Calculated properties

- In6PNAs4 (Pmm2): DFT (PBEsol) distance from arsenic to the furthest atom in its first coordination sphere 2.664 Å
- bismuth (P4/nmm), under 3 GPa pressure: PET-OMat-S (machine-learned potential) mean atomic volume 33 Å³/atom [experiment: Bi (R-3m) at ambient pressure: volume 35.39 Å³/atom (diffraction)]
- SiGe (C2/c): PW91 theoretical energy band gap 0.6 eV [experiment: Si0.5Ge0.5 (alloy, amorphous): optical gap 1.45 eV (film, hydrogenated a-Si,Ge:H, about 50 at.% Ge, glow discharge, Tauc plot)]
- manganese telluride (P63/mmc): DFT (PBE) (remark: doubtful) N(E) within ~0.2 eV of E_F 0.343 states/eV per atom
- AgLiGeO3 (Pmm2), -1% uniaxial strain parallel to [001]: DFT (PBE) mean atomic volume 14 Å³/atom
- HfSnSi2O8 (P2), -1% biaxial strain in the (010) plane: DFT (r2SCAN) mean atomic volume 11 Å³/atom
- Zn3CdS2Te2 (Cmm2), +0.5% uniaxial strain parallel to [001]: PBE0@PBE theoretical lowest direct band-gap energy E_dir 2.204 eV
- MoWRu4Co2 (P-6m2): revPBE total magnetic moment per atom 0.4 Bohr magnetons per atom
- AgFe6P4 (P-6m2): DFT (PBE) lattice parameter a 6.653 Å, c-axis lattice parameter 3.336 Å
- Al2GaIn5N8 (Cm), -2.4% (001) biaxial strain: DFT (PBEsol) theoretical energy band gap 0.5 eV
- TiGeSi2O8 (Immm), -2% (100) biaxial strain: DFT-LDA average electron effective mass 1.04 mₑ
- LuRbSe2 (R-3m), +1.5% uniaxial strain parallel to [0001]: hybrid DFT (HSE06) theoretical lowest direct band-gap energy E_dir 3.375 eV
- VNbTaZrC4 (R3m): PET-OMat-S (machine-learned potential) mean atomic volume 11 Å³/atom
- Pb2SbBr (P4/mmm), lattice fixed to that of Pb2SbCl: PW91 theoretical energy band gap 0.0 eV
- Ag7CuO4 (R-3m): DFT (PBEsol) formation energy from the elements -0.1 eV atom⁻¹
- Ni6FeMn (P4/mmm): DFT (PBE) total magnetic moment per atom 1.3 Bohr magnetons per atom